Calculated properties

Compound & Symmetry & System & experiment & Functional & Remark & Result \\
\hline
Co3 Fe6 Ni2 Pd1 & P4/mmm & - & - & SevenNet-0 (machine-learned potential) & - & E_form -0.03 eV atom⁻¹ \\
Bi2 Cd1 O4 & C2/m & - & - & DFT-HSE06 & - & E_form -0.98 eV atom⁻¹ \\
scheelite-type LuVO₄ & I4₁/a & - & LuVO4 (I41/amd): volume 12.80 Å³/atom (298 K, diffraction) & DFT-HSE06 & - & average volume per atom 11.5 Å3/atom \\
BaCu4Se3 & Cmcm & - & - & MACE-MPA-0 (machine-learned potential) & - & average volume per atom 20.7 Å3/atom \\
Ag1 Al1 Ga1 Na1 O4 & C2 & - & - & DFT-HSE06 & doubtful: it includes the strain energy of another functional's geometry & energy per atom referenced to the I4̄-ordered phase with 100% unlike pairs -1.452 meV/atom \\
Hf1 In4 Ir5 & P4/mmm & - & - & PET-OMat-S (machine-learned potential) & - & softest optical mode frequency at q = 0 (negative if unstable) 36.21 cm^-1 \\
Ga1 La1 Zn1 & P6₃mc & - & - & rMS-RPBEl & - & density of states within about 0.2 eV of the Fermi energy 0.163 states/eV per atom \\
O6 P4 S1 & P2₁/c & P = 1 GPa & - & HSE06+D3(BJ) & - & softest optical mode frequency at q = 0 (negative if unstable) 50.99 cm^-1 \\